Computed values

strontium sulphide [R3m] by PBEsol → calculated band-gap energy 2.41 eV [observed: SrS (Fm-3m): band gap = 4.1 eV (298 K)]
Rh3Cu2In [P4/mmm] by rev-vdW-DF2 (remark: doubtful: it includes the strain energy of another functional's geometry) → enthalpy of formation -0.01 eV/atom
CaYPdAg [F-43m] by rev-vdW-DF2 → enthalpy of formation -0.53 eV/atom
HfNbTi2C4 [Cmmm] by HSE03 → calculated band-gap energy 0.00 eV
KRbAg2O4 [Amm2], at 7.5 GPa by r²SCAN0 → calculated band-gap energy 3.29 eV
ZnAl2SnSb4 [I-42m] by r²SCAN+SOC → enthalpy of formation -0.18 eV/atom
Ga2AlPAs2 [I-4m2] by OFR2 → volume 21.7 Å³ per atom
Li3BrICl [Cc], +0.75% biaxial strain in the (100) plane by r2SCAN (remark: without LO-TO splitting) → highest phonon wavenumber at q = 0 (without LO–TO splitting) 361 cm⁻¹
yuanjiangite (AuSn), +3% uniaxial strain along [1-100] by SevenNet-l3i5 (machine-learned potential) → volume 24.0 Å³ per atom [observed: unstrained AuSn (P63/mmc): volume = 22.35 Å³/atom (diffraction)]
ordered In0.5Al0.5Se [I4/mcm] by PET-OMAD-S (machine-learned potential) → elastic constant C44 21.48 GPa, highest Γ-point phonon frequency of the simulation cell 421.6 cm⁻¹, polycrystalline Poisson's ratio ν (Hill average) 0.201, longitudinal sound speed in the polycrystalline material 3.484 km s⁻¹, transverse acoustic velocity v_T in polycrystalline form 2.130 km s⁻¹, Debye temperature derived from elastic moduli 240.3 K
double perovskite cesium silver antimony bromide [Fm-3m] by SevenNet-l3i5 (machine-learned potential) → volume 36.7 Å³ per atom
BVO [C2] by r²SCANh → calculated band-gap energy 4.19 eV